Simulation summary

| Compound | Symmetry | Method | Result | experiment |
|---|---|---|---|---|
| RhTeCl | C2/m | DFT-r2SCAN | hole mass in the heaviest direction 3.28 mₑ; holes' distance to the next band at their edge 0.65 eV; electrons' least distance to the next band, among the states near their edge 0.30 eV; holes' least distance to the next band, among the states near their edge 0.45 eV; mean hole mass within the layers in r2SCAN 1.63 mₑ | - |
| lithium beryllium fluoride (LiBe₂F₅) | Ccc2 | r2SCAN+rVV10 | volume 11.8 Å³/atom | - |
| titanium niobium boride (TiNbB₄) | Immm | DFT-r2SCAN | volume 8.9 Å³/atom | - |
| intermetallic TiIrGa | Pnma | DFT-PBE | density 10.76 g/cm³; energy above competing phases -8 meV/atom; cohesive energy 5.73 eV/atom; states at Fermi level 0.55 per eV per atom | - |
| strontium gallium niobium oxide (Sr₂GaNbO₆) | I4/m | r2SCANh | computed band gap 4.80 eV | band gap 3.8 eV (powder, diffuse reflectance) |
| strontium lutetium sulfide (SrLu₂S₄) | Pnma | DFT-r2SCAN | net moment 0.00 μB/atom | - |
| sodium fluoride (NaF₃) | Pnnm | DFT-HSE06 | computed least direct gap 4.56 eV | - |
| Th₂As₃S | P4mm | DFT-PBEsol | phonon-limited resistivity at 300 K 37.9 μΩ cm | - |
| Zn(NH₃)CN₂ | Fdd2 | r2SCAN+rVV10 | change of the mean refractive index with pressure 18.98 10⁻³ per GPa; largest stress-optic coefficient 28.2 per TPa; largest acousto-optic figure of merit for longitudinal sound 18.25 10⁻¹⁵ s³/kg; largest Brillouin figure n⁷p²/ρv 401.6 10⁻⁹ m² s/kg | - |
| lithium tantalum tungsten oxide (Li₅Ta₅W₃O₂₄) | R3 | DFT-r2SCAN | least principal strain coefficient in a field along the polar axis -0.7 pC/N; largest coupling of a shear thickness vibration 41.3 %; largest transverse coefficient e31,f of a clamped film 3.80 C/m²; largest harvesting figure e31,f²/ε 37.1 GPa | - |
| Y2Zn2In | P4/mbm | DFT-PBE | density 6.11 g/cm³; energy above competing phases 1 meV/atom; cohesive energy 3.03 eV/atom; states at Fermi level 0.75 per eV per atom | - |
| Li3IrPd2 | P-3m1 | DFT-r2SCAN | energy of formation -0.35 eV/atom | - |